With EAM (force field), we obtain for Ni7 Ta1 (No. 187) a cell volume per atom of 11.5 Å³/atom. With HSE06, we obtain for chalcopyrite AgInTe2 ((100) plane strained biaxially by +1%) a cell volume per atom of 34.4 Å³/atom. In the lab, unstrained AgInTe2 (I-42d) shows a volume of 33.02 Å³/atom (diffraction). Calculations on Hg1 Pb1 Se1 (No. 129) with WC yield a cell volume per atom of 27.4 Å³/atom. With PBEsol, we obtain for Cu1 Ga1 O1 Se1 (No. 156) (at a pressure of 10 GPa) a cell volume per atom of 15.0 Å³/atom. Calculations on In3 S4 (No. 65) ([010] axis strained uniaxially by -1%) with vdW-DF-cx yield a cell volume per atom of 22.8 Å³/atom. As measured, unstrained In3 S4 (Fd-3m) has a volume of 22.02 Å³/atom (diffraction). With r²SCAN+rVV10, we obtain for Co2 Nb1 Ru2 Ti1 (No. 44) a cell volume per atom of 13.6 Å³/atom. Calculations on O1 Ti3 (No. 163) with SevenNet-l3i5 (machine-learned potential) yield a cell volume per atom of 13.7 Å³/atom. Measurements on it find a volume of 13.72 Å³/atom (diffraction). Calculations on Pd6 Ta1 Zn1 (No. 123) (at a pressure of 12 GPa) with r2SCAN yield a cell volume per atom of 14.1 Å³/atom. Calculations on Cr1 Rb1 Se2 (No. 166) with WC yield a cell volume per atom of 23.9 Å³/atom. With HSE06, we obtain for Br1 F3 Tl4 (No. 47) a cell volume per atom of 27.1 Å³/atom. Calculations on As7 In8 N1 (No. 146) with PET-MAD-S 1.6 (machine-learned potential) yield a cell volume per atom of 24.4 Å³/atom. Calculations on W4C3 (R-3m) with OFR2 yield a cell volume per atom of 11.3 Å³/atom.